DFT results

(100) tetragonal Er5Tl3 surface [I4/mcm, #140]; r²SCAN+rVV10; work function φ: 3.43 eV
(001) orthorhombic Ba2CuS3 surface [Pnma, #62]; r²SCAN; work function φ: 3.28 eV
Ga2SiTe [I-42d], start: r²SCAN; G₀W₀@r²SCAN; lowest direct r2SCAN+G0W0 bandgap: 1.65 eV; offset of the smallest direct gap above the band gap in G0W0 starting from r2SCAN: 0.12 eV
monoclinic HgMg2Te3 [Cc, #9], iodine interstitial; the study of a defect (r²SCAN+rVV10, against HSE06's band edges, with one trapped carrier's self-interaction removed); mid-gap defect formation energy in the most favourable chemical-potential limit: 2.28 eV; interstitial formation energy at mid-gap (elemental reference): 1.22 eV
GaAlO3 [R32]; r²SCAN+rVV10; enthalpy of formation: -2.74 eV atom⁻¹
Ti2CN [R-3m], interstitial Cl; r²SCAN (remark: sensitive to the k-mesh, with the framework broken); Cl binding energy (one added atom): -5.37 eV
NaGeSbO5 [C2/c]; r²SCAN; atomic volume: 12.3 Å^3/atom [experiment: volume = 12.21 Å³/atom (diffraction)]
monoclinic FO3SeTb [P21/m, #11]; HSE; total (electronic + ionic) dielectric constant: 7.4
(11-1) monoclinic Al2O7Sn2 surface [C2/c, #15]; r²SCAN; specific surface energy: 1.23 J/m²
hexagonal B3Ir [P63/mmc, #194]; r²SCAN; enthalpy of formation: -0.02 eV atom⁻¹
tetragonal GePrSc [I4/mmm, #139]; r²SCAN (remark: 4f levels left out); theoretical VBM–CBM gap: 0.00 eV
orthorhombic BaPd2Sn [Pnma, #62]; r²SCAN; magnetic moment: 0.00 μ_B/atom